r2SCAN gives TiTaNbNi9 in P4mm, no. 99 an average DOS within approximately ±0.4 eV of the Fermi level of 0.896 states/eV per atom.

PET-OMat-S (machine-learned potential) predicts that ω-niobium has a C11 of 216.3 GPa, a C12 of 144.1 GPa, a C13 of 109.2 GPa, a C33 of 302.1 GPa and a C44 of -16.58 GPa.

PBE predicts that SrTi2ZrO6 in P4/mmm, no. 123 has an average DOS within approximately ±0.2 eV of the Fermi level of 0.521 states/eV per atom and a spin polarization around the Fermi energy of 10.70 %.

PBE predicts that high-temperature clinoenstatite (magnesium metasilicate) in C2/c, no. 15 (+0.5% uniaxial strain along [100]) has an ε(0) of 7. Experimentally, unstrained MgSiO3 (phase not stated) has a static permittivity of 6 (ceramic, at 1 MHz).

LDA gives CdSnGe2O7 in C2, no. 5 (+2% uniaxial strain along [100]) a conduction-band effective mass of 0.23 m_e.

PBEsol predicts that GaB3SbAs3 in Ima2, no. 46 (Cm order with 42% unlike pairs) has a ρ of 5.489 g/cc, a mean nearest-neighbour (NN) spacing of 2.163 angstrom, a lattice parameter along the a axis of 7.221 angstrom, a unit-cell parameter b of 7.267 angstrom and a c lattice constant of 10.35 angstrom.

RPBE gives ScTaInC in P-6m2, no. 187 (P-6m2 order with 33% unlike pairs) an average DOS within approximately ±0.4 eV of the Fermi level of 0.366 states/eV per atom.

LDA predicts that InGaAl4N6 in Cm (remark: doubtful: it includes the strain energy of another functional's geometry) has a formation energy of -1.3 eV atom⁻¹.

revPBE gives silicon-I a mean atomic volume of 21 Å³ per atom. Experimentally, it has a volume of 20.02 Å³/atom (diffraction).

PBE+D3 predicts that ordered Ga0.5Al0.5N in P3m1, no. 156 (+1% biaxial strain in the (0001) plane) has a mean atomic volume of 11 Å³ per atom.

PBEsol gives ZrHf3O8 in Cmmm a calculated minimum direct band gap of 3.631 eV.

PBE gives ordered Sn0.2Si0.3Ge0.5 in Imm2, no. 44 a longest Ge bond length in the first coordination shell of 2.676 angstrom.

MACE-MPA-0+D3(BJ) (machine-learned potential) gives CuAlTi2O6 in R3, no. 146 (-3% uniaxial strain along [1-100]) a lowest zone-center optical phonon frequency (negative if imaginary) of 83.00 cm⁻¹.

MACE-MPA-0 (machine-learned potential) gives CoPtCu in I4mm, no. 107 (remark: without LO-TO splitting) a highest optical phonon frequency at Γ of 227 cm⁻¹.

GFN1-xTB (tight binding) gives ordered Sn0.4Si0.1Ge0.5 in Imm2, no. 44 a mean atomic volume of 27 Å³ per atom.

HSE06@PBE gives AgSbSe2 in P3m1 a calculated electronic band gap of 0.9 eV. In the lab, AgSbSe2 (Fm-3m) shows a band gap of 0.58 eV (298 K).

PBEsol predicts that PbCaSn2O6 in P4/mmm, no. 123 (on the lattice of PbCaTi2O6) has a calculated electronic band gap of 2.8 eV.

PBE gives CdZn3S3Se in Cm, no. 8 (+0.8% biaxial strain in the (001) plane) a conduction-band effective mass of 0.14 m_e.

HSE06@PBE gives CdBiS2Cl in Pnma, no. 62 (-1% biaxial strain in the (100) plane) a calculated minimum direct band gap of 2.946 eV.

PBEsol predicts that In3ScO6 in R3, no. 146 has a conduction-band effective mass of 0.25 m_e.

r2SCAN predicts that Cu2HgSiTe4 in C2, no. 5 has a ρ of 6.394 g/cc and a mean nearest-neighbour (NN) spacing of 2.598 angstrom. In the lab, Cu2HgSiTe4 (stannite, I-42m) shows a density of 6.551 g/cm³ (300 K, X-ray).

PBEsol gives Ga3AlP2As2 in Cm, no. 8 a formation energy of -0.4 eV atom⁻¹.

r2SCAN predicts that RbGeBrI2 in Cm, no. 8 (remark: doubtful: it includes the strain energy of another functional's geometry) has a formation energy of -1.1 eV atom⁻¹.

rev-vdW-DF2 predicts that NbMoSe4 in P-6m2, no. 187 has a mean atomic volume of 21 Å³ per atom.